Simulation summary

| formula | space group | system | theory | remark | static dielectric constant ε0 | lab value |
|---|---|---|---|---|---|---|
| delafossite CuAlO2 | R-3m, #166 | biaxial ε∥ = +1%, (10-10) plane | DFT-PBEsol | - | 9.6 | unstrained CuAlO2 (R-3m): static permittivity 9.3 (single crystal, in the basal plane, infrared reflectance and fringe fit) |
| SrPtTeO6 | P312, #149 | biaxial ε∥ = -4.5%, (0001) plane | r2SCAN+D3(BJ) | - | 8.2 | - |
| HgWO4 | C2/c | - | DFT-PBEsol | doubtful: two programs disagree under PBEsol | 13.5 | - |
| CaS3 | Aea2, #41 | biaxial ε∥ = -2.25%, (001) plane | r2SCAN+D3(BJ)-ATM | doubtful | 13.2 | - |